DFT results

At the r2SCAN meta-GGA level, Cu2CdGeTe4 [I-4] (-1.5% biaxial strain in the (001) plane) shows a strain normal to the (001) plane of 1.757 %. At the mBJ level, titanite-type CaSi2O5 [C2/c] (remark: doubtful) shows a hole mass (harmonic mean over directions) of 3.056 m_e. At the PET-MAD-S 1.6+D3(BJ) (machine-learned potential) level, Cu2TiF6 [P-31m] (remark: without LO-TO splitting) shows a top optical phonon of 520 cm-1. According to SevenNet-0 (machine-learned potential), CdSr2PtO5 [Immm, orthorhombic] has a volume of 15.2 Å³/atom. According to HSE06 hybrid DFT, ZnB2GeO6 [R-3, rhombohedral] has a calculated band gap of 6.06 eV. At the r2SCAN meta-GGA level, Ti3Co4Ag [R-3m, rhombohedral] (fixed Ti3Co4Cu cell) shows a calculated band gap of 0.00 eV. According to DFT (PBEsol), CuMoO4-III (under biaxial strain of -2% in the (001) plane) has a net moment of 0.00 μB/atom. According to HSE06 hybrid DFT, Ru2CoSi [F-43m, cubic] (fixed Fe2CoSi cell) (remark: doubtful) has a shear modulus (Hill average) of 113.8 GPa, a Young's modulus (Hill average) of 313.4 GPa, an elastic constant C11 of 496.5 GPa, an elastic constant C12 of 384.6 GPa, an elastic constant C44 of 182.4 GPa and a Poisson's ratio (Hill average) of 0.376. According to HSE06 hybrid DFT, BaGa4O7 [Pmn21] (+0.5% biaxial strain in the (001) plane) has a volume of 14.9 Å³/atom. According to DFT-LDA, Zn2OCl2 [Fddd, orthorhombic] ([001] axis strained uniaxially by +0.5%) has a hole mass (harmonic mean over directions) of 1.481 m_e. According to HSE06 hybrid DFT, MgGeAs2 [I-42d, tetragonal] (under biaxial strain of +2.4% in the (100) plane) has a mean electron mass of 0.10 m_e. At the PET-MAD-S 1.6 (machine-learned potential) level, wurtzite ZnSe [P63mc, hexagonal] shows a volume of 22.8 Å³/atom. Experiment gives it a volume of 22.39 Å³/atom (diffraction).